Q: What does HSE06 give for K3NaBaSb2 [No. 160]?
A: The calculated min. direct gap is 1.43 eV.

Task: estimate the HSE06 result for W2O3Cl6 [No. 35].
Answer: calculated min. direct gap 2.95 eV

Task: estimate the r2SCAN+rVV10 result for YGaS3 [No. 160].
Answer: calculated min. direct gap 1.20 eV

Q: What does HSE06 give for AgMgF5 [No. 11]?
A: The calculated min. direct gap is 3.56 eV.

In the lab, GaS (P63/mmc) shows a smallest direct gap of 2.92 eV (modulated reflectance at room temperature) and a density of 3.86 g/cm³ (298 K).
Task: estimate the HSE06 result for GaS (gallium monosulfide) [No. 58].
Answer: calculated min. direct gap 2.78 eV, mass density 3.64 g cm⁻³ and energy above the lowest-energy combination of other phases 64 meV/atom

Q: What does HSE06 give for RbLaTiO4 [No. 129]?
A: The calculated min. direct gap is 4.21 eV.

Task: estimate the HSE06 result for Li5AgAs2 [No. 187].
Answer: calculated min. direct gap 0.75 eV, mass density 3.67 g cm⁻³ and energy above the lowest-energy combination of other phases 1 meV/atom

Task: estimate the r2SCAN result for LiCdInS2 [No. 160].
Answer: calculated min. direct gap 1.76 eV

Task: estimate the r2SCAN+U result for CaSiF6 [R-3].
Answer: calculated min. direct gap 8.77 eV

Q: What does HSE06+D3 give for ZnSb2F8 [C2/m]?
A: The calculated min. direct gap is 5.83 eV, the mass density is 4.83 g cm⁻³ and the energy above the lowest-energy combination of other phases is 31 meV/atom.

In the lab, LaTaON2 (alloy, Imma) shows a band gap of 2.0 eV (optical measurement).
Task: estimate the HSE06 result for LaTaON2 (lanthanum tantalum oxynitride) [No. 9].
Answer: calculated min. direct gap 2.40 eV

Task: estimate the HSE06 result for mohite (dicopper tin trisulfide).
Answer: calculated min. direct gap 0.58 eV

Task: estimate the HSE06 result for K2Pt3O4 [No. 166].
Answer: calculated min. direct gap 3.05 eV

Q: What does HSE06 give for Pb2In2IBr5 [No. 1]?
A: The calculated min. direct gap is 3.05 eV.

Q: What does HSE06 give for BaIn2Po4 [No. 97]?
A: The calculated min. direct gap is 1.42 eV.

Task: estimate the HSE06 result for InSeBr (indium selenobromide) [No. 31].
Answer: calculated min. direct gap 2.52 eV